DFT results

We ran rigid-ion Morse (force field) on rutile-type SiO2 and found that its volume per atom is 8.4 Å3/atom. Measurements on it find a volume of 7.75 Å³/atom (diffraction).
When SnPb3Se3Te [R3m] is calculated with DFT-HSE06, the volume per atom is 33.7 Å3/atom.
We ran DFT-PBEsol on Zn6S5Te [Cm] ([010] axis strained uniaxially by +2%) and found that its volume per atom is 20.7 Å3/atom.
When ordered Si0.75Ge0.25SSe [P1] is calculated with PET-OMAD-S+D3(BJ) (machine-learned potential), the volume per atom is 22.8 Å3/atom.
When Fe2La2O3S2 [I4/mmm] is calculated with PET-OMat-S (machine-learned potential), the volume per atom is 16.9 Å3/atom.
We ran DFT-r2SCAN on Sc3YAs3S [Amm2] and found that its volume per atom is 20.8 Å3/atom.
When SnZrYC [P6_3mc] is calculated with DFT-r2SCAN, the volume per atom is 20.0 Å3/atom.
We ran MACE-MPA-0 (machine-learned potential) on Ge3SSeTe [Cm] and found that its volume per atom is 24.3 Å3/atom.
When orthorhombic SiS2 [Ibam] (-2.25% uniaxial strain along [010]) is calculated with r2SCAN+D3(BJ), the volume per atom is 24.0 Å3/atom. In experiments on unstrained SiS2 (Ibam), the volume is 24.96 Å³/atom (diffraction).
When LiK2Sb [R3m] is calculated with DFT-PBEsol (remark: doubtful: two programs disagree under PBEsol), the volume per atom is 32.2 Å3/atom.
When LaKCs2Cl6 [Fm-3m] is calculated with optB88-vdW, the volume per atom is 37.0 Å3/atom.
When Cu4FeS4 [I-42m] (pressure: 3 GPa) is calculated with DFT-PBEsol, the volume per atom is 15.6 Å3/atom.